Simulation summary

Experimentally, Ir (Fm-3m) has a volume of 14.15 Å³/atom (diffraction). At the MEAM (force field) level, hcp Ir (space group P63/mmc) shows a V/N of 14 A^3/atom.